Formula  Space group  Functional  Remark  V/N [Å^3/atom]  measured
tetragonal WRuCu₂  P4/mmm, No. 123  hybrid DFT (HSE06)  -  13.3  -
Pt2PdIn4  R-3m  DFT (r2SCAN)  -  21.1  -
orthorhombic Ni₅As₂  Ibam, No. 72  r²SCAN+rVV10  -  11.5  Ni5As2 (P63cm): volume = 11.98 Å³/atom (diffraction)
Mn4Co8PbSb3  Pm-3m  DFT-PBEsol  -  13.2  -
tetragonal Sr₄Ni₂Pt₆Si₇Ge  I4̄2m, No. 121  MACE-MPA-0 (machine-learned potential)  -  18.4  -
monoclinic Pb₆S₅Te  C2/m, No. 12  hybrid DFT (HSE06)  -  27.9  -
triclinic Ta₅MoC₅  P1, No. 1  PET-MAD-S 1.6 (machine-learned potential)  -  11.8  -
rhombohedral RbK₂TiCl₆  R3̄, No. 148  DFT (r2SCAN)  -  31.1  -
monoclinic Zr₂CoS₄  Cm, No. 8  MACE-MPA-0 (machine-learned potential)  -  19.3  -
LiAlSnSe4  Imma  SevenNet-0 (machine-learned potential)  -  23.7  -
MgAl2Se4  I-42m  hybrid DFT (HSE06)  -  25.3  -
trigonal Mn₂GeI₆  P3̄1m, No. 162  r²SCAN+rVV10  not the ground state  34.2  -
monoclinic Li₄Bi₄SeS₃  Cm, No. 8  DFT-PBEsol  -  24.7  -
FeCoNi3  Cm  r²SCAN+rVV10  -  10.7  -
Ca4SO3Cl4  C2  HSE06+D3  -  21.6  -
monoclinic ScRhPt₂  C2/m, No. 12  DFT-PBEsol  -  15.1  -
tetragonal AlNbO₄  I4₁md, No. 109  r²SCAN+D3(BJ)  -  10.2  -
K4Cu2AsSb  Amm2  hybrid DFT (HSE06)  -  30.9  -
monoclinic NbB₄  C2/m, No. 12  AM05  -  8.9  -
orthorhombic Ga₈S₈TeSe₃  Pmm2, No. 25  DFT-PBEsol  -  24.9  -
monoclinic CdHg₄S₂Te₃  Cm, No. 8  DFT-PBEsol  -  30.7  -
tetragonal LaCuAuGe₂  I4̄m2, No. 119  r²SCAN+rVV10+SOC  -  19.2  -
tetragonal Hf₂SiGeO₈  I4̄m2, No. 119  DFT-PBEsol  -  11.1  -
cubic BaZrO3  Pm-3m  DFT-PBEsol  -  14.7  volume = 14.73 Å³/atom (diffraction)
rhombohedral Fe₂CoNi₄  R3m, No. 160  DFT (r2SCAN)  -  10.9  -
Ni3AgAl4  P4/mmm  DFT-PBEsol  -  12.8  -
tetragonal HfTiAg₂  P4mm, No. 99  DFT-PBEsol  -  17.6  -
La2InGa  P4/mmm  DFT-PBEsol  -  27.5  -
tetragonal YNi₂Al₂  I4/mmm, No. 139  PET-OMat-S (machine-learned potential)  -  16.4  -
monoclinic LaCu₂Ag₂Si₂  P2/m, No. 10  DFT-PBEsol  -  16.9  -
CsRbH2Br2Cl2  C2  vdW-DF-cx  -  29.9  -
orthorhombic CdHg₂Se₂Te  Cmc2₁, No. 36  Stillinger-Weber (force field)  -  29.9  -